{"compound": "orthorhombic MgGeN2", "space_group": "Pna2_1", "system": "biaxial ε∥ = +3%, (001) plane", "experiment": "MgGeN2 (Pna21): band gap = 4.28 eV (film, optical transmittance)", "method": "LAK", "calculated bandgap energy [eV]": 3.13}
{"compound": "HfTaC2", "space_group": "P4/mmm", "method": "DFT-PBEsol", "electronic DOS in a window of about ±0.2 eV centered on the Fermi energy [states/eV per atom]": 0.274}
{"compound": "trigonal Lu2YSc3O9", "space_group": "P3m1", "system": "biaxial ε∥ = +1.5%, (0001) plane", "method": "AM05", "me* [m₀]": 1.47}
{"compound": "orthorhombic YNbO4", "space_group": "Cmmm", "system": "pressurized to 2.5 GPa", "method": "DFT-PBE", "hole effective mass (harmonic mean over directions) [m₀]": 2.277}
{"compound": "HfTi4S5Se5", "space_group": "P3m1", "method": "DFT-PBE", "electronic DOS in a window of about ±0.4 eV centered on the Fermi energy [states/eV per atom]": 0.267}
{"compound": "rhombohedral GaAlAsSb", "space_group": "R3m", "method": "SCAN", "remark": "doubtful", "me* [m₀]": 0.21}
{"compound": "monoclinic Ba2Ni5Ge4", "space_group": "C2/m", "system": "biaxial ε∥ = +1.6%, (010) plane", "method": "DFT-PBEsol", "volume per atom [Å³ per atom]": 18.9}
{"compound": "orthorhombic BaCaNb2O6", "space_group": "Pmm2", "method": "MACE-MPA-0 (machine-learned potential)", "remark": "without LO-TO splitting", "highest Γ-point phonon frequency [cm-1]": 588}
{"compound": "TaNb3N4", "space_group": "Pmm2", "method": "PET-MAD-S 1.6 (machine-learned potential)", "formation energy [eV per atom]": -1.32}
{"compound": "BiSbTe3", "system": "2D sheet, +1.5% in-plane uniaxial strain perpendicular to the shortest lattice vector", "method": "DFT (LDA)", "ionization energy [eV]": 4.56}
{"compound": "orthorhombic Cd3Se2Te", "space_group": "Immm", "method": "WC", "electronic DOS in a window of about ±0.2 eV centered on the Fermi energy [states/eV per atom]": 0.212}
{"compound": "trigonal ZrSSe", "space_group": "P3m1", "method": "B3PW91", "calculated lowest direct band-gap energy E_dir [eV]": 2.333}